DFT results

Formula  Symmetry  Case  Theory  Remark  Calculated bandgap energy [eV]  experimental value
Bi1 Rb2 S4 Y1  P2/m  at p = 4 GPa  DSH  -  3.27  -
Sc2 Se3  Pnma  -  PBE0+SOC  -  1.50  Sc2 Se3 (Fddd): band gap = 2.13 eV
Cd2Au3Si  R-3m  on the lattice of Cd2Ni3Si  DFT (LDA)  -  0.00  -
Na3 S2 Sb1 Se2  Fmm2  -  r2SCANh  -  2.57  -
ordered Mg₀.₅Hg₀.₅SiP₂  I4̄  -  hybrid DFT (HSE06)  -  2.23  -
LiHSe  Cc  +1.6% uniaxial strain along [001], other dimensions held  MN15  -  4.98  -
ordered Sc₂Se₁.₅S₀.₅Te  C2  -1% biaxial strain parallel to (010)  HSE03+SOC  -  1.10  -
2H-WTe₂  -  -  hybrid DFT (HSE06)  -  1.25  WTe2 (Pmn21): band gap = 0.07 eV (nanostructure, 1 layer, micro-focus laser ARPES at 30-40 K)
ordered Ba₀.₅Sr₀.₅Te  R3̄m  uniaxial strain ∥ [112̄0]: +3%  optB86b-vdW  -  1.52  -
Ge1 Hf1 Pd1  P6₃mc  -  MVS  -  0.00  -
corundum-type In2O3  R-3c  -  hybrid DFT (HSE06)  -  2.73  optical gap = 3.7 eV (corundum (α))
S5 V2  P2₁/m  (001) biaxial strain, ε∥ = +1%, ε⊥ = 0  TPSSh  -  0.38  -
Hf1 Rh2 Zn1  P4/mmm  -  HSEsol+SOC  -  0.00  -
ordered GaP₀.₂As₀.₆Sb₀.₂  R3m  uniaxial [112̄0] strain of +2.25%, laterally clamped  DFT (LDA)  -  0.00  -
ordered In₀.₂₅Al₀.₇₅N  P3m1  +1.6% biaxial strain parallel to (0001)  DFT (PBEsol)  -  1.49  -
LiSb3O4Br2  Amm2  on the lattice of LiSb3O4Cl2  hybrid DFT (HSE06)  -  2.32  -
LaCuP  I41md  -  HSE12s  -  0.00  -
Br7 Rb1 Sc2  Cmmm  -  hybrid DFT (HSE06)  -  2.99  -
S3 Se1 Sn6 Te2  Cm  -  DFT (r2SCAN)  -  0.23  -
As1 P3 Se2 Te2 Zr4  P1  -  hybrid DFT (HSE06)  -  0.00  -
SnGe2SiO8  P-4  -  optB88-vdW  -  3.33  -
Co3Nb2O8  P-1  -  hybrid DFT (HSE06)  -  3.63  -
zinc blende AlSb  -  +1.6% biaxial strain parallel to (110)  DFT (LDA)  -  0.99  unstrained AlSb (sphalerite, F-43m): band gap = 1.6 eV (298 K)
Ga2 Pt1 Si1 Sr1  I4mm  constrained to the SrPtAl₂Si lattice  rMS-RPBEl  -  0.00  -
Cd3 Mg2 O6 Zn1  C2  -  BLYP  -  1.03  -
B1 O3 Tl3  P6₃/m  -  TASK  -  2.73  -
TlErTe2  R-3m  -  DFT (LDA)  not the ground state  0.00  -
Ir1 Ni1 Si2  Pmn2₁  -  hybrid DFT (HSE06)  -  0.00  -
Be1 Hg1 S4 Zn2  R3m  -  hybrid DFT (HSE06)  -  2.01  -
Cu3 Hf2 Rh1  P4mm  at p = 16 GPa  hybrid DFT (HSE06)  -  0.00  -
La2WN4  Fddd  -  GW (G0W0@HSE06)  -  2.51  -
Hg6 S2 Se1 Te3  P1  -  r2SCAN+D3(BJ)-ATM  -  0.00  -